DFT results

When tetragonal Li4NbO4 (space group I4/m, #87) (at a pressure of 16 GPa) is calculated with DFT (PBE), the atomic volume is 9.5 A^3/atom.
We ran DFT (PBEsol) on rhombohedral Sc2TiBiO6 (space group R3, #146) and found that its atomic volume is 12.3 A^3/atom.
We ran PET-OMAD-S (machine-learned potential) on tetragonal SrSc2PbO6 (space group P4/mmm, #123) (at a pressure of 2 GPa) and found that its atomic volume is 13.4 A^3/atom.
When tetragonal Pd3Hg (space group I4/mmm, #139) is calculated with PET-OMat-S (machine-learned potential), the atomic volume is 16.6 A^3/atom.
We ran PET-OMAD-S (machine-learned potential) on tetragonal ordered Ba0.5Sr0.5HfO3 (space group P4/mmm, #123) and found that its atomic volume is 14.0 A^3/atom.
When tetragonal Sr2MnTeO6 (space group I4/m, #87) is calculated with PET-OMat-S (machine-learned potential) (remark: not the ground state), the atomic volume is 13.5 A^3/atom.
When Sr2HfTiO6 (space group Amm2) is calculated with WC, the atomic volume is 13.0 A^3/atom.
When monoclinic ordered Sn0.25Ge0.5Si0.25O2 (space group C2/m, #12) is calculated with rigid-ion Morse (force field), the atomic volume is 9.7 A^3/atom.
We ran DFT (PBE) on cubic ordered Sr0.5Ba0.5TiO3 (space group Fm-3m, #225) and found that its atomic volume is 12.6 A^3/atom.
When monoclinic Pt2Pb7Sn (space group Cm, #8) ((001) plane strained biaxially by +1%) is calculated with DFT (PBEsol), the atomic volume is 26.7 A^3/atom.
We ran DFT (PBE) on tetragonal BaNiAuGa2 (space group P4/nmm, #129) and found that its atomic volume is 21.6 A^3/atom.
When rhombohedral ordered ZnSn0.5Ge0.5O3 (space group R3, #146) (uniaxial [0001] strain of +3%) is calculated with MACE-MPA-0+D3(BJ) (machine-learned potential), the atomic volume is 10.8 A^3/atom.
We ran DFT (PBEsol) on rhombohedral LiVF3 (space group R-3, #148) and found that its atomic volume is 10.1 A^3/atom.
We ran DFT (PBEsol) on cubic Zn (zinc) (space group I-43d, #220) and found that its atomic volume is 15.1 A^3/atom. In experiments on Zn (P63/mmc), the volume is 15.21 Å³/atom (diffraction).
We ran rVV10 on ZrPtS4 (space group P2/m) and found that its atomic volume is 21.1 A^3/atom.
We ran rev-vdW-DF2 on ScGe2SbTe5 (space group P3m1) (+2.4% biaxial strain in the (0001) plane) and found that its atomic volume is 30.0 A^3/atom.
We ran PBEsol+D3 on In2AlGaAs4 (space group Pm) (+2.25% biaxial strain in the (010) plane) and found that its atomic volume is 26.1 A^3/atom.
We ran DFT (PBEsol) on tetragonal VZn2Ge (space group P4/mmm, #123) and found that its atomic volume is 13.8 A^3/atom.
When rhombohedral ordered Ba0.5Sr0.5F2 (space group R-3m, #166) is calculated with PW91, the atomic volume is 18.5 A^3/atom.
When tetragonal Sr3Hf3In2C2 (space group P-4m2, #115) is calculated with DFT (r2SCAN), the atomic volume is 23.2 A^3/atom.
We ran PET-OMat-S (machine-learned potential) on orthorhombic Hf3Co4Ni2Si6 (space group F222, #22) and found that its atomic volume is 13.4 A^3/atom.
When Eu5Cd2Zn3 (space group P4/mmm) is calculated with PBE+U, the atomic volume is 29.8 A^3/atom.
We ran DFT (PBEsol) on monoclinic GeHf2N4 (space group Pm, #6) and found that its atomic volume is 14.6 A^3/atom.
We ran MACE-MPA-0 (machine-learned potential) on CoMnV2O7 (space group C2) (-3% uniaxial strain along [010]) and found that its atomic volume is 12.9 A^3/atom.